First-principles data

β-cristobalite SiO2 (I-42d, no. 122) / PBE+D4 / mean atomic volume 13.8 A^3/atom [expt.: SiO2 (P3221): volume = 13.03 Å³/atom (diffraction)]
ordered BiAsSe1.5Te1.5 (Cm, no. 8) / PET-OMat-S+D3(BJ) (machine-learned potential) / mean atomic volume 27.8 A^3/atom
SnSi4C3Ge2 (P3m1, no. 156) / PET-OMAD-S (machine-learned potential) / mean atomic volume 15.2 A^3/atom
Ge4SOSeTe (Pm, no. 6) / rVV10 / mean atomic volume 24.0 A^3/atom